Task: estimate the r2SCAN result for Ba3Sc4O9 (R-3, no. 148).
Answer: density ρ 5.30 g/cm³, E_hull (compound itself excluded from the hull) -15 meV per atom and cohesive energy (E_coh) 6.51 eV atom⁻¹

Q: What does r2SCAN give for Na7Sr8Mn8FeH48(01-1) (P1, no. 1) (remark: may be polar)?
A: The surface energy per unit area is 0.40 J/m^2.

Task: estimate the r2SCAN result for ordered Mg0.125Zn0.875O (P3m1, no. 156).
Answer: CB to CB+1 separation ΔE at the CBM k-point 4.55 eV, minimum VB1–VB2 splitting over states near the VBM 0.00 eV, smallest principal effective mass of holes 1.76 m₀, maximum eigenvalue of the hole effective-mass tensor 3.07 m₀, magnitude of the exchange splitting of the valence band edge 0.00 eV and VB1–VB2 splitting at the VBM 0.00 eV

Q: What does r2SCAN give for HfZr2N4(100) (Pnma, no. 62)?
A: The surface energy per unit area is 1.70 J/m^2.

Task: estimate the r2SCAN+rVV10 result for SrSn (Cmcm).
Answer: atomic volume 34.3 Å3/atom
As measured, it has a volume of 33.92 Å³/atom (diffraction).

Task: estimate the r2SCAN result for Sr8Hg7BeS16 (P-1, no. 2).
Answer: atomic volume 30.6 Å3/atom

Task: estimate the r2SCAN+rVV10 result for CaHg3Se4 (P-43m, no. 215).
Answer: shear modulus 8 GPa and elastic modulus 22 GPa

Q: What does derived from a search for surface states (r2SCAN) give for Al2GeTe (I-42d) (remark: may differ on a face or cut of like energy)?
A: The bulk bandgap retention at the surface with a semilocal functional is 64 %.

Q: What does HSE06 give for RbAuI3 (C2/m, no. 12)?
A: The calculated Eg^dir is 0.93 eV and the calculated band gap with SOC is 0.78 eV.
Experiment gives RbAuI3 (C2/m) a band gap of 1.11 eV (distorted double perovskite, monoclinic, powder absorption spectroscopy).

Q: What does HSE06 give for defect chalcopyrite CdGa2S4 (I-4)?
A: The calculated Eg^dir is 3.26 eV, the calculated band gap with SOC is 3.24 eV, the density ρ is 3.90 g/cm³ and the E_hull (compound itself excluded from the hull) is -30 meV per atom.
As measured, it has a smallest direct gap of 3.25 eV (thiogallate, 300 K, forbidden transition, optical), a band gap of 3.44 eV (298 K, direct; nature of gap disputed, absorption) and a density of 4.03 g/cm³ (defect chalcopyrite).

Q: What does r2SCAN give for interstitial Li in WRh5 (Cmmm)?
A: The binding energy Eb of one inserted Li atom is -2.84 eV, the intercalation voltage for one added Li atom is -2.84 V, the relaxation volume of one Li interstitial is 10.4 Å³ and the change in total magnetization of the cell upon insertion of one Li atom is 0.00 μB.

Q: What does r2SCAN+D4 give for SbTe2 (P2_1/m, no. 11)?
A: The formation enthalpy is -0.05 eV atom⁻¹.

Task: estimate the band alignment in G0W0 (on r2SCAN's bands) result for double perovskite Sr2MgWO6(001) (I4/m, no. 87) (remark: from the mean of two faces 1.6 eV apart).
Answer: ionization energy (G0W0) 6.73 eV and G0W0 electron affinity 1.65 eV

Q: What does r2SCAN give for Lu15InO16Se8(130) (Cm, no. 8)?
A: The surface energy per unit area is 0.88 J/m^2.

Task: estimate the r2SCAN+rVV10 result for Cu2HgGeTe2Se2 (C2, no. 5).
Answer: elongation of the Wulff polyhedron 1, flatness of the crystal's equilibrium form 1.09, surface area fraction of the dominant form on the equilibrium crystal shape 17 %, weighted surface energy of the Wulff shape 0.487 J/m^2, 5 nm particle formation energy -0.099 eV atom⁻¹ and Wulff shape sphericity Ψ 0.96

Task: estimate the the study of doping limits (r2SCAN, against HSE06's band edges) result for α-LiNbWO6.
Answer: n-type dopability limit below the conduction-band minimum (CBM) 0.91 eV

Q: What does r2SCAN, of the electrons alone, at long wavelengths give for Cd3SiO5 (P4/nmm, no. 129)?
A: The birefringence is 0.018 and the index of refraction is 2.007.

Q: What does r2SCAN+rVV10 give for CrSb3C8N8H20F24 (P1, no. 1)?
A: The shear modulus is 9 GPa and the elastic modulus is 24 GPa.

Task: estimate the vdW-DF3-opt2 result for Th2C(0001) (R-3m, no. 166).
Answer: vacuum work function 3.67 eV

Q: What does r2SCAN give for TiTaO4 (I4_1md, no. 109)?
A: The formation enthalpy is -3.15 eV atom⁻¹.

Task: estimate the r2SCAN result for Y4AsSe3 (I4/mmm, no. 139).
Answer: formation enthalpy -2.00 eV atom⁻¹

Task: estimate the DD-RSH-CAM with spin-orbit coupling result for CdIn2Se4 (I-42m, no. 121).
Answer: calculated excess of the smallest direct bandgap over the fundamental bandgap at the DD-RSH-CAM level 0.00 eV

Task: estimate the r2SCAN result for Ga27As25N2(011) (P1, no. 1) (remark: may be polar).
Answer: surface energy per unit area 0.89 J/m^2

Q: What does the study of a defect (r2SCAN, against HSE06's band edges) give for interstitial S in Y3AlO6 (Cmc21)?
A: The defect formation energy E_f (EF at midgap, most favorable chemical potentials) is 4.00 eV and the formation energy of the interstitial with the Fermi level at midgap, referenced to the pure element is 3.54 eV.